Calculated properties

## Sc2InAl3N6 (P31m), (10-10) surface, 4.9 Å film
LDA results
computed bandgap energy: 1.60 eV

## La8O4SeS7 (Pm, No. 6)
HSE06@PBE results
computed bandgap energy: 3.03 eV

## tetragonal LaOCl
HSE06@PBE results
computed bandgap energy: 6.40 eV

## t-BaSnF4, nanosheet, 1-layer slab
LDA results
computed bandgap energy: 4.34 eV

## α-PbF2 (Pnma, No. 62)
HSE06@PBE results
computed bandgap energy: 5.65 eV
lab value: PbF2 (phase not stated): band gap 5.8 eV (300 K)

## ordered MgS0.5Se0.5 (R-3m, No. 166)
HSE06@PBE results
computed bandgap energy: 2.95 eV

## Si3C5 (P-43m, No. 215)
PBEsol results
computed bandgap energy: 1.23 eV

## alpha-Sr2CrO4 (I4/mmm), (001) surface, 12.5 Å film
r²SCAN results
computed bandgap energy: 0.00 eV
lab value: Sr2CrO4 (I4/mmm): band gap 0.3 eV (film, in-plane optical conductivity)

## ordered InSb0.25P0.25As0.5 (Pm, No. 6)
RPBE results
computed bandgap energy: 0.00 eV

## ordered Hf0.5Zr0.5S2 (Pc, No. 7)
HSE03 results
computed bandgap energy: 1.58 eV

## Ge3ZnO4 (Pmm2)
LDA results
computed bandgap energy: 0.99 eV

## Mg5ZnCdSe7 (Imm2, No. 44)
MS2 results
computed bandgap energy: 0.58 eV